{"formula": "TiHfSi4C6", "sg": "Cm, no. 8", "xc": "MACE-MPA-0 (machine-learned potential)", "bulk modulus [GPa]": 160}
{"formula": "Sn10SSeTe8", "sg": "C2/m, no. 12", "xc": "PET-OMat-S (machine-learned potential)", "bulk modulus [GPa]": 37}
{"formula": "NpSi3", "sg": "P4/mmm", "xc": "MACE-MPA-0 (machine-learned potential)", "bulk modulus [GPa]": 126}
{"formula": "Au2BaF12", "sg": "P-4m2, no. 115", "xc": "PET-MAD-S 1.6+D3(BJ) (machine-learned potential)", "bulk modulus [GPa]": 18}
{"formula": "Pd6AuAg", "sg": "P4/mmm", "case": "on the lattice of Pd6AuCu", "xc": "PBEsol", "bulk modulus [GPa]": 234}
{"formula": "MgBaSi", "sg": "P63/mmc, no. 194", "xc": "PBEsol", "bulk modulus [GPa]": 37}
{"formula": "C6H18Si2Po", "sg": "C2/c", "xc": "PET-MAD-S 1.6+D3(BJ) (machine-learned potential)", "bulk modulus [GPa]": 8}
{"formula": "Al4Ga2P5As", "sg": "Cm, no. 8", "xc": "GFN1-xTB (tight binding)", "bulk modulus [GPa]": 66}
{"formula": "AlPbPt6", "sg": "P4/mmm, no. 123", "xc": "PET-OMat-S (machine-learned potential)", "bulk modulus [GPa]": 183}
{"formula": "Tl2PdF6", "sg": "P-3m1, no. 164", "xc": "PBEsol", "bulk modulus [GPa]": 30}
{"formula": "Sn3Ge2Si", "sg": "P3m1", "xc": "MACE-MPA-0 (machine-learned potential)", "bulk modulus [GPa]": 50}
{"formula": "AlGa2P2As", "sg": "I4/mmm, no. 139", "xc": "GFN1-xTB (tight binding)", "bulk modulus [GPa]": 81}
{"formula": "RbSbTe2", "sg": "R3m, no. 160", "xc": "PBEsol", "bulk modulus [GPa]": 28}
{"formula": "SbIr7", "sg": "Fm-3m, no. 225", "xc": "PBEsol", "bulk modulus [GPa]": 335}
{"formula": "barium orthostannate", "sg": "Fddd, no. 70", "xc": "rigid-ion Morse (force field)", "bulk modulus [GPa]": 47}
{"formula": "cobalt", "sg": "Fm-3m, no. 225", "observed": "bulk modulus = 182 GPa (300 K)", "xc": "r²SCAN", "bulk modulus [GPa]": 215}